First-principles data

## wurtzite ZnS (P63mc), at 16 GPa
PBEsol results
lattice constant a: 3.589 Å
c: 5.943 Å
crystal density: 4.880 g/cm^3
average nearest-neighbor distance ⟨dNN⟩: 2.206 Å
distance from sulfur to the closest atom in its first coordination shell: 2.206 Å
first-shell S bond distance (max.): 2.209 Å
measured: ZnS (wurtzite 2H, P63mc) at ambient pressure: density 4.09 g/cm³ (X-ray density); ZnS (wurtzite, P63mc) at ambient pressure: a = 3.811, c = 6.234 Å (300 K)

## diamond cubic Si (Fd-3m)
PBEsol results
lattice constant a: 5.432 Å
crystal density: 2.327 g/cm^3
average nearest-neighbor distance ⟨dNN⟩: 2.352 Å
mean interatomic distance between silicon and its 4 nearest neighbouring atoms: 2.352 Å
measured: a = 5.42 Å (cubic), density 2.33 g/cm³ (bulk)

## Ba2NH (R-3m), +0.5% biaxial strain in the (0001) plane
PBEsol results
lattice constant a: 3.987 Å
c: 20.37 Å
crystal density: 5.146 g/cm^3
average nearest-neighbor distance ⟨dNN⟩: 2.804 Å
distance from nitrogen to the closest atom in its first coordination shell: 2.744 Å
first-shell N bond distance (max.): 2.744 Å
measured: unstrained Ba2NH (R-3m): a = 4.026, c = 20.493 Å (293 K, diffraction)

## TiAgAl2 (P-6m2)
PBEsol results
lattice constant a: 2.887 Å
c: 8.902 Å
crystal density: 5.418 g/cm^3
average nearest-neighbor distance ⟨dNN⟩: 2.776 Å

## α-quartz silicon dioxide (P3121), -1.2% biaxial strain in the (0001) plane
PBEsol results
lattice constant a: 4.899 Å
c: 5.465 Å
crystal density: 2.635 g/cm^3
average nearest-neighbor distance ⟨dNN⟩: 1.620 Å
distance from silicon to the closest atom in its first coordination shell: 1.620 Å
first-shell Si bond distance (max.): 1.625 Å
measured: unstrained SiO2 (α-quartz, P3121): a = 4.91, c = 5.4 Å; unstrained SiO2 (β-quartz (low-temperature form, trigonal), P3121): density 2.65 g/cm³ (293 K)

## A15 triniobium tin
r2SCAN results
lattice constant a: 5.303 Å
crystal density: 8.852 g/cm^3
average nearest-neighbor distance ⟨dNN⟩: 2.730 Å
mean interatomic distance between tin and its 12 nearest neighbouring atoms: 2.964 Å
measured: a = 5.289 Å (A15, stoichiometric composition), density 8.92 g/cm³

## omega-phase titanium, -0.5% uniaxial strain along [1-100]
PBEsol results
lattice constant a: 4.500 Å
c: 2.801 Å
crystal density: 4.837 g/cm^3
average nearest-neighbor distance ⟨dNN⟩: 2.661 Å
distance from titanium to the closest atom in its first coordination shell: 2.591 Å
first-shell Ti bond distance (max.): 2.959 Å
measured: unstrained Ti (phase not stated): density 4.51 g/cm³ (one of several solid forms); unstrained Ti (ω, P6/mmm): a = 4.625, c = 2.813 Å

## antiperovskite Sr3NSb, at 2 GPa
PBEsol results
lattice constant a: 5.070 Å
crystal density: 5.080 g/cm^3
average nearest-neighbor distance ⟨dNN⟩: 2.745 Å
distance from strontium to the closest atom in its first coordination shell: 2.535 Å
first-shell Sr bond distance (max.): 2.535 Å
volumetric change: -3.537 %
measured: Sr3NSb (Pm-3m) at ambient pressure: a = 5.173 Å (Guinier powder XRD)

## TaSiC2 (R-3m)
PBEsol results
lattice constant a: 2.974 Å
c: 15.17 Å
crystal density: 9.993 g/cm^3
average nearest-neighbor distance ⟨dNN⟩: 2.092 Å

## alpha-germanium monotelluride (R3m)
PBEsol results
lattice constant a: 4.160 Å
c: 10.47 Å
crystal density: 6.357 g/cm^3
average nearest-neighbor distance ⟨dNN⟩: 2.830 Å
distance from germanium to the closest atom in its first coordination shell: 2.830 Å
first-shell Ge bond distance (max.): 3.122 Å
measured: a = 4.16, c = 10.677 Å (powder XRD), density 6.18 g/cm³ (rhombohedral, 300 K)

## alpha-lithium iodate
PBEsol results
lattice constant a: 5.404 Å
c: 5.062 Å
crystal density: 4.717 g/cm^3
average nearest-neighbor distance ⟨dNN⟩: 1.881 Å
measured: a = 5.481, c = 5.171 Å (α, single crystal), density 4.5 g/cm³ (point group 6)

## KLiTe (P4/nmm), at 2 GPa
PBEsol results
lattice constant a: 4.653 Å
c: 7.408 Å
crystal density: 3.595 g/cm^3
average nearest-neighbor distance ⟨dNN⟩: 2.980 Å
distance from potassium to the closest atom in its first coordination shell: 3.408 Å
first-shell K bond distance (max.): 3.437 Å
measured: KLiTe (P4/nmm) at ambient pressure: a = 4.839 Å (Guinier X-ray powder diffraction)